Rh2MoO6 (P42/mnm) by r2SCAN meta-GGA -> formation energy -1.4 eV per atom
MoRbF<sub>4</sub> (C2, monoclinic) by r2SCAN meta-GGA -> formation energy -2.7 eV per atom
KOH·2H<sub>2</sub>O (Pmm2, orthorhombic) by r2SCAN+rVV10 -> formation energy -1.2 eV per atom [expt.: KOH(H2O)2 (phase not stated): formation enthalpy -1.21 eV/atom (298.15 K)]
Al<sub>2</sub>Te<sub>5</sub> (C2/m, monoclinic) by r2SCAN+rVV10 -> formation energy -0.4 eV per atom
CoV<sub>2</sub>B<sub>2</sub> (Immm, orthorhombic) by r2SCAN meta-GGA -> formation energy -0.6 eV per atom
Cs2SbBrCl6 (Fm-3m) by r2SCAN+rVV10 -> formation energy -1.5 eV per atom
spinel Ti<sub>2</sub>LiO<sub>4</sub> by r2SCAN+U -> formation energy -3.1 eV per atom
Zn<sub>5</sub>La (P6/mmm, hexagonal) by r2SCAN meta-GGA -> formation energy -0.4 eV per atom [expt.: formation enthalpy -188.4 kJ/mol (powder, 298 K, solution calorimetry in liquid tin)]
GaRh<sub>2</sub>Zr<sub>6</sub> (I4/mcm, tetragonal), NM calculation by r2SCAN meta-GGA -> formation energy -0.6 eV per atom
LaScTeSe2 (Pnma) by r2SCAN meta-GGA -> formation energy -2.0 eV per atom
SnMnI<sub>4</sub> (C2/m, monoclinic) by r2SCAN+rVV10 -> formation energy -0.7 eV per atom
AcAlF<sub>6</sub> (R-3m, rhombohedral) by r2SCAN+rVV10 -> formation energy -4.3 eV per atom
U<sub>3</sub>SrK<sub>4</sub>O<sub>12</sub> (Im-3m, cubic) by r2SCAN+rVV10 -> formation energy -3.1 eV per atom
RbBF4 (I-42m) by r2SCAN meta-GGA -> formation energy -3.2 eV per atom [expt.: RbBF4 (Pnma): formation enthalpy -1880 kJ/mol, or -3.247 eV/atom (298.15 K, National Bureau of Standards critical evaluation of thermochemical measurements)]
SrC<sub>6</sub> (R-3m, rhombohedral) by r2SCAN meta-GGA -> formation energy -0.1 eV per atom
PdBaGe (P2<sub>1</sub>3, cubic) by r2SCAN meta-GGA -> formation energy -0.8 eV per atom
MnCuBr<sub>4</sub> (P-1, triclinic) by r2SCAN+U+rVV10 -> formation energy -0.8 eV per atom
CdS<sub>2</sub>O<sub>7</sub> (C2/c, monoclinic) by r2SCAN+rVV10 -> formation energy -1.4 eV per atom
Ag2S (P212121) by r2SCANh -> formation energy -0.1 eV per atom [expt.: Ag2S (acanthite, P21/c): formation enthalpy -32.6 kJ/mol, or -0.113 eV/atom (298.15 K)]
AgK<sub>2</sub>BS<sub>3</sub> (P-1, triclinic) by r2SCAN+rVV10 -> formation energy -0.9 eV per atom
Zn<sub>2</sub>CuPd<sub>3</sub> (P4/mmm, tetragonal) by r2SCAN meta-GGA -> formation energy -0.5 eV per atom
Al<sub>2</sub>MnBO<sub>6</sub> (P2<sub>1</sub>, monoclinic) by r2SCAN+U -> formation energy -2.8 eV per atom
Fe<sub>3</sub>La<sub>2</sub>Ca<sub>3</sub>O<sub>12</sub> (P-1, triclinic) by r2SCAN meta-GGA -> formation energy -2.6 eV per atom
AgHTeO3 (P21) by r2SCANh -> formation energy -0.8 eV per atom